Simulation summary

B2 CoGa (Pm-3m)
functional: r²SCAN
dimensionless electron–phonon coupling λ<sub>el</sub>-ph: 0.113
electron mean free path at 300 K: 36.31 nm

VWSi (F-43m)
functional: PBEsol
net magnetization: 0.32 μB/atom

In1 N2 Sc1 (P-4m2), ε_[001] = +1.2%, uniaxial
functional: GW (G0W0@PBEsol)
theoretical minimum vertical band gap: 2.749 eV

diamond-cubic germanium (Fd-3m)
functional: PET-OMAD-S (machine-learned potential)
VRH shear modulus G: 39.44 GPa
Hill-averaged Young's modulus: 97.98 GPa
elastic stiffness constant C<sub>11</sub>: 101.6 GPa
elastic stiffness constant C<sub>12</sub>: 44.11 GPa
elastic stiffness constant C<sub>44</sub>: 48.73 GPa
Hill-averaged Poisson ratio: 0.242
observed: shear modulus = 52 GPa (diamond cubic, 300 K, square root of c44(c11-c12)/2 from single-crystal constants), Young's modulus = 130 GPa, C11 = 129 GPa (diamond), C12 = 48.3 GPa (diamond, 300 K), C44 = 67.1 GPa (at room temperature, by ultrasonic waves, on a single crystal), Poisson's ratio = 0.28

rutile stannic oxide (P4<sub>2</sub>/mnm), P = 6 GPa
functional: GLLB-SC
theoretical VBM–CBM gap: 3.38 eV
observed: SnO2 (P42/mnm) at ambient pressure: band gap = 3.5 eV (approximate)

CdZn2SeTe2 (I-4m2)
functional: PET-OMat-S+D3(BJ) (machine-learned potential)
B<sub>0</sub>: 49 GPa

zinc-blende gallium(III) arsenide, uniaxial [110] strain of +2.4%, laterally clamped
functional: HSE06@PBE
theoretical VBM–CBM gap: 0.82 eV
observed: unstrained GaAs (F-43m): band gap = 1.43 eV (bulk)

cubic perovskite CsCaF3 (Pm-3m)
functional: LDA+SOC
remark: doubtful
reciprocal of the direction-averaged inverse hole effective mass: 1.661 m_0

CuRh (P4/mmm)
functional: WC
average DOS within approximately ±0.4 eV of the Fermi level: 1.442 states/eV per atom

Cd1 Sc2 Se4 (I-4)
functional: PET-OMAD-S (machine-learned potential)
VRH shear modulus G: 7.77 GPa
Hill-averaged Young's modulus: 20.89 GPa
elastic stiffness constant C<sub>11</sub>: 28.37 GPa
elastic stiffness constant C<sub>12</sub>: 17.93 GPa
elastic stiffness constant C<sub>13</sub>: 19.49 GPa
elastic stiffness constant C<sub>33</sub>: 30.10 GPa

Cd1 Se2 Zn1 (Cm)
functional: PET-OMAD-S (machine-learned potential)
VRH shear modulus G: 19.76 GPa
Hill-averaged Young's modulus: 52.98 GPa
highest Gamma-point phonon wavenumber of the calculated cell: 208.5 cm^-1
mixing enthalpy with respect to P63mc CdSe and P63mc ZnSe: 15.21 meV atom⁻¹
Hill-averaged Poisson ratio: 0.341
polycrystalline P-wave velocity: 3.841 km s⁻¹

B2 MgRh
functional: PBEsol
mass density: 7.213 g/cc
mean distance to the closest neighbouring atom: 2.669 Å
length of lattice vector a: 3.082 Å
mean Mg-site bond distance (CN = 8): 2.669 Å
observed: a = 3.099 Å (diffraction)

PdSb2 (Pa-3)
functional: LDA
mean atomic volume: 22.4 A^3/atom
observed: volume = 22.51 Å³/atom (diffraction)

rock-salt strontium telluride (Fm-3m)
functional: LDA
mean atomic volume: 35.0 A^3/atom

N1 W1 Zr1 (P3m1)
functional: r²SCAN
remark: without LO-TO splitting
highest phonon wavenumber at q = 0 (without LO–TO splitting): 548 cm^-1

Ag1 Al3 Ni1 (P3m1)
functional: r²SCAN
intrinsic resistivity at 300 K: 6.4 μΩ·cm